CdTiTa (P4/nmm) by MACE-MPA-0 (machine-learned potential) => C44 54.34 GPa, Poisson's ratio (Voigt–Reuss–Hill average) 0.360, longitudinal wave velocity of the polycrystalline aggregate 3.613 km/s, speed of sound (shear waves, polycrystal) 1.691 km/s, Debye temperature ΘD from the average sound velocity 212.7 K
ordered In0.4Al0.6P (I-4m2) by TPSS => effective mass of electrons 0.33 m_0
In4Al2NAs5 (Pm) by GGA-PBEsol (remark: without LO-TO splitting) => highest phonon wavenumber at q = 0 (without LO–TO splitting) 480 cm-1
InMoO4F (C2/m) by r²SCAN (remark: doubtful: two programs disagree under PBEsol) => c 8.328 Å
YCuOS (P4/nmm) by PET-OMat-S (machine-learned potential) => softest optical mode frequency at q = 0 (negative if unstable) 54.27 cm-1
YTiInAl (P4mm) by MS-B86bl (remark: not the ground state) => volume per atom 21.6 Å³ per atom
Sc4InN5 (I4/m) by GGA-PBEsol => volume per atom 11.4 Å³ per atom
ZrCl4 (I-42m), at 4 GPa by rVV10 => volume per atom 24.9 Å³ per atom; vs experiment: ZrCl4 (P2/c) at ambient pressure: volume 27.82 Å³/atom (diffraction)
tetragonal HfO2, +3% uniaxial strain along [001] by r²SCAN (remark: without LO-TO splitting) => highest phonon wavenumber at q = 0 (without LO–TO splitting) 690 cm-1; vs experiment: unstrained HfO2 (P21/c): highest zone-centre phonon 773 cm⁻¹ (Raman scattering)
LiZnSbO4 (I-4) by r²SCAN => volume per atom 13.8 Å³ per atom
Sb3Ga2PAs4 (Imm2) by optPBE-vdW => calculated electronic band gap 0.00 eV
La2Al2SeS3 (Pm) by GGA-PBEsol => directional harmonic mean hole mass ⟨1/mh*⟩⁻¹ 0.716 m_0, arithmetic mean of the Voigt and Reuss shear moduli 44.75 GPa, Young's modulus E in the Hill approximation 110.1 GPa, highest Gamma-point phonon wavenumber of the calculated cell 373.6 cm-1, Poisson's ratio (Voigt–Reuss–Hill average) 0.230, longitudinal wave velocity of the polycrystalline aggregate 5.083 km/s
TaRu2 (P63/mmc) by PBEsol+DMFT => largest local d moment surviving at long times in the paramagnet 0.098 μ_B, maximum instantaneous local moment of a d shell 1.520 μ_B, quasiparticle mass enhancement factor m*/mb 1.120
Mg2HgSTe2 (Imm2) by PBEsol+D3(BJ) => volume per atom 29.0 Å³ per atom
Sr3AlPO3 (P63/mmc) by r²SCAN+D4 => ε(0) 31.1
MgBr2 (I-42d) by r²SCAN (remark: without LO-TO splitting) => highest phonon wavenumber at q = 0 (without LO–TO splitting) 301 cm-1
wolframite-type GaTaO4 (P2/c) by r²SCAN => effective mass of electrons 0.92 m_0
Rb2NaAuO (P4/mmm) by r²SCANh => calculated Eg^dir 1.621 eV
La2Mn2O3Te2 (I4/mmm) by Hartree-Fock => largest local spin magnetic moment μ_spin 4.584 μ_B
Ti3Ru4Cu (Pmmm) by LAK => N(E) within ~0.2 eV of EF 0.608 states/eV per atom
NbRu (Cmcm) by LDA => calculated electronic band gap 0.00 eV
BaSr4N2S2 (C2/m) by r²SCAN => E_form -1.40 eV atom⁻¹
Na2TiTeO6 (R3) by MGGAC => calculated Eg^dir 3.727 eV
SrPbCdO2Br2 (Cm) by vdW-DF-C09 => calculated Eg^dir 2.770 eV
HfZrTiTeSe5 (P1) by rVV10 => volume per atom 25.9 Å³ per atom
Mg2Sc2MoWO8 (C2/m) by r²SCAN+D3(BJ) (remark: not the ground state; doubtful: the cells may be in different spin or electronic states, so their differences needn't come from the stated change) => calculated electronic band gap 0.76 eV
RbCaSbBr6 (P312) by MACE-MPA-0+D3(BJ) (machine-learned potential) => arithmetic mean of the Voigt and Reuss shear moduli 4.64 GPa, Young's modulus E in the Hill approximation 12.34 GPa, C11 25.78 GPa, C12 14.77 GPa, C13 8.09 GPa, C33 10.62 GPa
Ni2B (I4/mcm), at 8 GPa by SOGGA => N(E) within ~0.2 eV of EF 0.592 states/eV per atom
HfRuN2 (Pmma) by PET-OMAD-S (machine-learned potential) => incompressibility 278 GPa
Ti2GeO (R3m) by PBEsol+DMFT => largest local d moment surviving at long times in the paramagnet 0.198 μ_B, maximum instantaneous local moment of a d shell 1.602 μ_B, quasiparticle mass enhancement factor m*/mb 1.258
Nb4C3N (P4/mmm) by GGA-PBEsol => volume per atom 10.9 Å³ per atom
SnGe3S8 (C2/m) by r²SCAN+D3(BJ) (remark: doubtful) => directional harmonic mean hole mass ⟨1/mh*⟩⁻¹ 0.611 m_0